First-principles data

[r²SCAN+rVV10, corrected for spin-orbit coupling] A15 Nb3Sn: E_form = -0.25 eV per atom [experiment: NbSn0.3333 (alloy, Pm-3n): formation enthalpy = -21.59 kJ/mol (298 K, Knudsen effusion mass spectrometry at high temperature)]
[revTPSS] alpha-NiS [P63/mmc]: cell parameter a = 3.443 Å, cell length c = 5.220 Å [experiment: a = 3.439, c = 5.348 Å (NiAs type)]
[r²SCAN+D3] α′-Ga2S3 [Cc]: mean atomic volume = 21.4 Å^3/atom [experiment: volume = 21.34 Å³/atom (294 K, diffraction)]
[optB88-vdW] YbTe [Fm-3m]: stiffness matrix element C33 = 109 GPa, stiffness matrix element C44 = 19.7 GPa, stiffness matrix element C66 = 19.7 GPa
[r²SCAN+rVV10] CaZn2 [Imma]: E_form = -0.31 eV per atom [experiment: formation enthalpy = -0.325 eV/atom (298 K)]
[HSE06+D3] γ-AgI: cell parameter a = 6.468 Å [experiment: a = 6.502 Å (sphalerite)]
[HSE] Ca3ZrSi2O9 [P21/c]: electronic contribution to the dielectric constant = 2.98
[vdW-DF-cx] filled skutterudite CeFe4P12 [Im-3]: computed band gap = 0.47 eV [experiment: optical gap = 0.23 eV (filled skutterudite, optical)]
[optB86b-vdW] rock-salt CrN [Fm-3m]: spin moment at the Cr site = 2.00 μ_B [experiment: ordered moment = 2.4 μB (for Cr, in the orthorhombic phase below the Néel point, by neutron diffraction)]
[revTPSS] chalcopyrite CdSiAs2 [I-42d]: mean atomic volume = 23.8 Å^3/atom
[optB88-vdW] rock-salt EuO: spin moment at the Eu site = 6.58 μ_B [experiment: ordered moment = 6.9 μB (rock salt, for Eu)]
[HSE] GdFeO3 [Pnma], with r2SCAN cell and atomic positions (remark: on the structure from r²SCAN): electronic contribution to the dielectric constant = 5.11
[r²SCANh] 1T-PtS2 [P-3m1]: mean atomic volume = 20.6 Å^3/atom [experiment: volume = 18.26 Å³/atom (diffraction)]
[HSE06+D3] CrC6O6 [Pnma] (remark: D3 may have made this false): computed direct band gap = 4.81 eV
[r²SCANh] pyrite-type SiAs2: cell parameter a = 6.031 Å [experiment: a = 6.023 Å (diffraction)]
[vdW-DF-cx] InTe [Fm-3m] (remark: without LO-TO splitting): highest Γ-point phonon frequency = 92 cm^-1